Calculated properties

r²SCAN+rVV10 predicts that CsNb2CSe2 [P4/mmm] has a density of 5.85 g/cm³, an energy above competing phases of 361 meV/atom, a cohesive energy of 5.29 eV/atom and a states at Fermi level of 0.57 per eV per atom.

r²SCAN+rVV10 gives Na3AgSn [R3m] a density of 4.18 g/cm³, a cohesive energy of 2.15 eV/atom and a states at Fermi level of 0.214 per eV per atom.

r²SCAN+rVV10 gives Cs2MgMnCl6 [Fm-3m] a formation energy of -2.18 eV per atom.

HSE06 predicts that K3V5O14 (potassium pentavanadate) [P31m] has a calculated band gap of 3.63 eV.

a calculation of effective masses (r²SCAN on HSE06's structure, without spin-orbit coupling) gives CdGeTeO6 [P312] a mean hole mass of 3.21 mₑ, a density-of-states mass of the electrons of 0.29 mₑ, an electron mass in the lightest direction of 0.28 mₑ, an electron mass in the heaviest direction of 0.34 mₑ, an electrons' distance to the next band at their edge of 3.89 eV and a density-of-states mass of the holes of 4.59 mₑ.

HSE06 gives KBiS2 (potassium bismuth sulfide) [C2/c] a calculated band gap of 2.08 eV. In the lab, KBiS2 (R-3m) shows a band gap of 1.55 eV (powder, diffuse reflectance).

r²SCAN+D4 gives H5IO3 [Pc] a volume of 12.4 Å³ per atom.

r²SCAN predicts that LiSi8 [P-6m2] has a density of 2.31 g/cm³, an energy above competing phases of 113 meV/atom, a cohesive energy of 4.26 eV/atom and a states at Fermi level of 0.26 per eV per atom.

r²SCAN+rVV10 gives Ti5C3O2 [R-3m] a highest plasma frequency of any direction of 5.46 eV and a difference between the highest and the lowest plasma frequency of 3.20 eV.

an independent-particle absorption spectrum (r²SCAN, shifted to HSE06's gap) gives RbSbO2 [C2/c] a birefringence at 589 nm of 0.179, a refractive index at 589 nm of 1.93 and a calculated height of the onset of absorption above the band gap of 0.24 eV.

HSE06 predicts that PdSeO3 (palladium selenite) [P21/m] has a calculated band gap of 2.84 eV. Experimentally, PdSeO3 (P21/m) has an optical gap of 2.71 eV (nanostructure, 2 layers, UV-vis absorption).

r²SCAN gives Na2BeTiO4 [I-4] a volume of 11.8 Å³ per atom.

LDA predicts that CaTiO3 (calcium titanium oxide) [Pnma] has a calculated least direct gap of 2.43 eV. When it is measured, the smallest direct gap is 3.5 eV (orthorhombic perovskite, Gamma-Gamma, approximate).

r²SCAN+rVV10 gives (HF)3(OF2) [P1] (no spin) a calculated band gap of 4.08 eV.

r²SCAN predicts that KAlO2 (potassium aluminate) [I-42d] (remark: without LO-TO splitting) has a highest zone-center phonon frequency of 862 cm⁻¹.

optB86b-vdW gives TlC2N3 [Cmcm] a formation energy of 0.24 eV per atom.

r²SCAN+U+rVV10 gives MnBr3 [R3] a density of 4.46 g/cm³ and an energy above competing phases of 81 meV/atom.

HSE06 gives delafossite LuAgO2 [R-3m] a calculated band gap of 3.50 eV.

HSE06, on the structure from r²SCAN predicts that KPt(CN)3 [C2] has an electronic permittivity in HSE06 of 2.68.

r²SCAN predicts that NaPtH3 [Pm-3m] has a density of 7.90 g/cm³, an energy above competing phases of 21 meV/atom, a cohesive energy of 3.12 eV/atom and a states at Fermi level of 0.11 per eV per atom.

HSE06 gives WMn2P12 [C2/c] a calculated band gap of 0.54 eV.

PBEsol predicts that LaRuGe [P4/nmm] has a resistivity at 300 K of 54.6 μΩ cm.

HSE06 predicts that Mg6GeN2S [P4/mmm] has a calculated band gap of 0.46 eV.

a model fitted to full electron-phonon transport (PBEsol, on bands fitted to HSE06's) gives LuHSe [P-6m2] (carriers: holes) a best power factor with holes, as a mean over directions, by a model fitted to full matrix elements of 8.5 μW/(cm K²).

r²SCAN predicts that Sc2WO6 [P-31m] has a density of 6.05 g/cm³, an energy above competing phases of 112 meV/atom and a cohesive energy of 6.77 eV/atom.

PBE predicts that ThPtSb [P4/nmm] has a volume of 25.8 Å³ per atom.

r²SCAN predicts that Cs3PO4 (caesium phosphate) [Pmmn] has a volume of 21.9 Å³ per atom.

r²SCAN+rVV10 predicts that Cr2SeSBr2 [Pmm2] has a formation energy of -0.99 eV per atom.

r²SCAN predicts that ThAgSbO [P4/nmm] has a bulk modulus of 101 GPa.

r²SCAN gives YHfSi [P4/nmm] a volume of 22.4 Å³ per atom.

PBEsol gives PbTaS2 [P63/mmc] a resistivity at 300 K of 18.4 μΩ cm.

PBEsol gives Zr6MoSb2 [P-62m] (wavelength: 633, thickness: 10) a yellowness b* of 3, a chroma C* of 4, a share of sunlight that a flat surface absorbs of 40 %, a transmittance of daylight through a film 10 nm thick of 20 %, a width of the hyperbolic range of photon energy of 0.00 eV and a contrast of the reflectance between polarisations at 633 nm of 4 points.